{"compound": "palladium (Pd)", "space_group": "Fm-3m", "system": "(111) surface, thickness t = 4.5 Å", "measured": "Pd (fcc, Fm-3m): mean surface energy 2.1 J/m²", "method": "GGA-PBEsol", "specific surface energy [J/m²]": 1.73}
{"compound": "ordered Mg0.5Zn0.5O (11-20) surface", "space_group": "P3m1", "system": "thickness t = 6.6 Å", "method": "DFT-LDA", "EA [eV]": 4.01}
{"compound": "SnSiO4", "space_group": "P2", "system": "neutral Sn vacancy (site 1 of 2), 36-atom cell", "method": "r2SCAN meta-GGA", "M_tot per cell [μ_B]": 2, "maximum atom-resolved spin moment [μ_B]": 0.319}
{"compound": "GeSeSn2Te2", "space_group": "P3m1", "system": "neutral tin monovacancy (V_Sn) (next to 6 Te), 24-atom simulation cell", "method": "r2SCAN meta-GGA", "average nearest-neighbor outward relaxation at the defect site [Å]": -0.037, "largest host-atom relaxation distance [Å]": 0.393}
{"compound": "HfO4Sn (010) surface", "space_group": "Cmmm", "system": "thickness t = 3.4 Å", "method": "SevenNet-0+D3(BJ) (machine-learned potential)", "specific surface energy [J/m²]": 1.98}
{"compound": "ordered Zn0.25Cd0.75O", "space_group": "P-43m", "method": "WC", "Voigt–Reuss–Hill shear modulus [GPa]": 17.68, "VRH Young's modulus [GPa]": 50.53, "mixing enthalpy with respect to F-43m CdO and F-43m ZnO [meV per atom]": 15.30, "Voigt-Reuss-Hill Poisson ratio ν_VRH": 0.429, "vL (polycrystal) [km/s]": 4.697, "transverse acoustic velocity vT in polycrystalline form [km/s]": 1.654}
{"compound": "MgO4Ti2", "space_group": "I41/amd", "system": "neutral titanium monovacancy (V_Ti), supercell size: 28 atoms, reference: pure elements", "method": "PW91", "remark": "doubtful: it includes the strain energy of another functional's geometry", "defect formation energy [eV]": 1.75}
{"compound": "vanadium monoselenide (VSe)", "space_group": "P63/mmc", "system": "(11-20) surface, thickness t = 7.3 Å", "method": "WC", "remark": "not the ground state; doubtful: it includes the strain energy of another functional's geometry", "specific surface energy [J/m²]": 0.82}
{"compound": "Li4CuAg3S4", "space_group": "I-42m", "method": "r2SCAN meta-GGA", "bulk modulus [GPa]": 60}
{"compound": "anatase-type zirconium oxide (110) surface", "space_group": "I41/amd", "system": "thickness t = 5.7 Å", "measured": "ZrO2 (monoclinic, P21/c): mean surface energy 2.9 J/m² (surface enthalpy, hydrated surface, averaged over facets, calorimetry on nanoparticles)", "method": "CHGNet 0.3.0 (machine-learned potential)", "specific surface energy [J/m²]": 1.17}
{"compound": "NaSbTe2 (11-20) surface", "space_group": "R-3m", "system": "thickness t = 8.7 Å", "measured": "bulk NaSbTe2 (alloy, Fm-3m): band gap 0.47 eV", "method": "PBE0@PBE", "calculated lowest direct bandgap [eV]": 2.216}
{"compound": "ordered Sn0.5Ge0.5 (100) surface", "space_group": "Pmna", "system": "hydrogen-terminated film, 6.4 Å thick", "method": "DFT-LDA", "remark": "doubtful: it includes the strain energy of another functional's geometry", "surface formation energy with respect to the bulk and H2 molecules [J/m²]": 0.326}